{"formula": "TaW3S4Se4", "sg": "P3m1", "xc": "GFN1-xTB (tight binding)", "volume [Å^3/atom]": 18}
{"formula": "In3Ir", "sg": "P42/mnm, tetragonal", "xc": "DFT (LDA)", "density ρ [g/cc]": 10.33, "mean nearest-neighbour distance [Å]": 2.636, "lattice parameter a [Å]": 6.951, "lattice parameter c [Å]": 7.145, "⟨d⟩ from the Ir site to its 9 NNs [Å]": 2.732, "expt.": "a = 6.993, c = 7.191 Å (single crystal, single-crystal XRD)"}
{"formula": "Fe3InNa4O8", "sg": "C2/m, monoclinic", "xc": "PBE+U", "lattice parameter a [Å]": 10.83, "cell length b [Å]": 6.235, "lattice parameter c [Å]": 6.536, "β angle of the conventional unit cell [°]": 123.5}
{"formula": "InVC2", "sg": "P3m1", "case": "P3m1 order with 50% unlike pairs", "xc": "DFT-PBE", "remark": "doubtful: a label or description may not fit the structure that was computed", "formation energy from the elements [eV per atom]": 0.7}
{"formula": "TiLi4S4", "sg": "I-42m, tetragonal", "xc": "optB88-vdW", "remark": "doubtful: it includes the strain energy of another functional's geometry", "formation energy from the elements [eV per atom]": -1.5}
{"formula": "ordered Al0.75Ga0.25P", "sg": "P-43m, cubic", "case": "+1.6% (111) biaxial strain", "xc": "r²SCAN+D4", "electron band mass [m₀]": 0.44}
{"formula": "ordered Si0.5Sn0.5", "sg": "R-3m, rhombohedral", "xc": "DFT-r2SCAN", "theoretical VBM–CBM gap [eV]": 0.6}
{"formula": "Al3ScMg2O8", "sg": "R-3m, rhombohedral", "xc": "MACE-MPA-0 (machine-learned potential)", "single-crystal elastic constant C44 [GPa]": 76.37, "Poisson's ratio νH in the Hill approximation": 0.282, "longitudinal sound speed in the polycrystalline material [km s⁻¹]": 9.144, "vt (polycrystal) [km s⁻¹]": 5.040, "Debye characteristic temperature from elastic data [K]": 767.5}
{"formula": "WTiO4", "sg": "Cmmm", "case": "+1.2% uniaxial strain along [100]", "xc": "DFT (LDA)", "volume [Å^3/atom]": 11}
{"formula": "nickel cobalt sulfide", "sg": "Fd-3m, cubic", "case": "uniaxially strained by -3% along [001]", "xc": "PET-OMat-S (machine-learned potential)", "E(ε) − E(0) [meV/atom]": 5.269, "uniaxial stress (tension positive) [GPa]": -3.856}
{"formula": "TaWCrN3", "sg": "P-6", "xc": "DFT-PBEsol", "near-Fermi-level density of states (DOS, window half-width ≈ 0.2 eV) [states/eV per atom]": 0.455, "near-EF spin polarization [%]": 70.60, "max. atomic spin moment ms [μB]": 2.053}
{"formula": "PbBeF4", "sg": "Pnma, orthorhombic", "xc": "DFT-HSE06", "theoretical VBM–CBM gap [eV]": 6.7}
{"formula": "As3SbSeTe5", "sg": "Cm", "xc": "HSE06@PBE", "remark": "doubtful: the step to a band edge, which was taken from another method's bands, may not hold here", "theoretical minimum vertical band gap [eV]": 0.541}
{"formula": "BaPbO3", "sg": "Imma", "xc": "vdW-DF2", "remark": "doubtful: the gap is so narrow that the bands may be crossed or inverted", "theoretical minimum vertical band gap [eV]": 0.171}
{"formula": "ZrSnO3", "sg": "R3m, rhombohedral", "case": "+1% (0001) biaxial strain", "xc": "DFT-PBEsol", "E(ε) − E(0) [meV/atom]": 2.227, "average of the two in-plane principal stresses (tension taken as positive) [GPa]": 2.624}
{"formula": "Ga2SrH2", "sg": "P-3m1, trigonal", "xc": "WC", "near-Fermi-level density of states (DOS, window half-width ≈ 0.2 eV) [states/eV per atom]": 0.051}
{"formula": "CoNi4Cu5", "sg": "P-6m2", "case": "+1.5% biaxial strain in the (0001) plane", "xc": "DFT-PBEsol", "magnetic moment per atom [μ_B/atom]": 0.2}
{"formula": "Ag3Sb", "sg": "Pm-3m, cubic", "case": "at 15 GPa", "xc": "PET-OMat-S (machine-learned potential)", "volume [Å^3/atom]": 17, "expt.": "Ag3Sb (Pmm2) at ambient pressure: volume = 18.69 Å³/atom (diffraction)"}
{"formula": "tantalum phosphide", "sg": "I41md, tetragonal", "xc": "DFT-r2SCAN", "remark": "without LO-TO splitting", "maximum zone-center phonon frequency (no LO-TO splitting) [1/cm]": 411, "expt.": "highest zone-centre phonon = 411 cm⁻¹ (single crystal, Raman at room temperature)"}
{"formula": "ordered W0.2Mo0.8S2", "sg": "Cm, monoclinic", "xc": "PBE+D3(BJ)", "volume [Å^3/atom]": 17}
{"formula": "Sn3Ge5", "sg": "Pm", "case": "+0.5% biaxial strain in the (001) plane", "xc": "DFT-r2SCAN", "maximum first-shell Sn–neighbour separation r_max [Å]": 2.744, "strain along the (001) plane normal [%]": -0.245}
{"formula": "NiRuCl6", "case": "freestanding sheet, isotropic in-plane strain of -1%", "xc": "DFT-PBEsol", "electron affinity χ [eV]": 5.8}
{"formula": "ilmenite-type ZnSiO3", "sg": "R-3", "case": "+0.75% uniaxial strain along [1-100]", "xc": "DFT-PBE", "E(ε) − E(0) [meV/atom]": 0.478, "uniaxial stress (tension positive) [GPa]": 2.154}
{"formula": "CsKMgSe2", "sg": "P-4m2", "case": "at 4.5 GPa", "xc": "DFT (LDA)", "theoretical VBM–CBM gap [eV]": 1.7}